Calculations on Br6 Rb2 Re1 (Fm-3m, no. 225) with hybrid DFT (HSE06) (remark: not the ground state) yield a maximum local spin moment of 2.268 μB. With DFT (r2SCAN), we obtain for K2 N6 Ni1 O12 Pb1 (Fm-3, no. 202) a maximum local spin moment of 1.516 μB. With HLE17, we obtain for MnI2O6 (P21) (remark: not the ground state) a maximum local spin moment of 4.631 μB. When MnI2O6 (P21) is measured, the ordered moment is 4.26 μB (for Mn, 1.6 K, neutron powder diffraction). Calculations on chromium substituting for vanadium (Cr_V) in B2 VRu (1 out of 16) with DFT (r2SCAN) yield a maximum local spin moment of 3.143 μB. Calculations on Ca5 Mn1 P4 (Cm, no. 8) with DFT-PBEsol (remark: not the ground state) yield a maximum local spin moment of 3.832 μB. With DFT (r2SCAN), we obtain for Ge11 N12 O6 Re1 (P1, no. 1) a maximum local spin moment of 0.444 μB. With DFT-PBEsol, we obtain for a (010)-cut slab of ferrous pyrophosphate (~12 Å thick, outermost Fe replaced by Co) a maximum local spin moment of 3.508 μB. Calculations on a (0 0 1)-oriented surface of Ca3 Fe1 N3 (Cmcm, no. 63) (12.4 Å thick film) with MS1 yield a maximum local spin moment of 2.205 μB. With DFT-PBEsol, we obtain for Br17 Ca3 Ge3 Na6 Se1 (P1, no. 1) a maximum local spin moment of 0.209 μB. With hybrid DFT (HSE06), we obtain for molybdenum substituting for nickel (Mo_Ni) in ilmenite nickel(II) titanate (1 out of 8) (remark: not the ground state; doubtful: the result may have an error that comes from the set-up or the analysis) a maximum local spin moment of 1.896 μB. With DFT (r2SCAN), we obtain for zirconium substituting for copper (Zr_Cu) in 3R-cuprous aluminate (1 out of 16) (remark: doubtful) a maximum local spin moment of 0.635 μB. With DFT (LDA), we obtain for Ca1 O4 Ru1 (I41/amd, no. 141) a maximum local spin moment of 0.906 μB.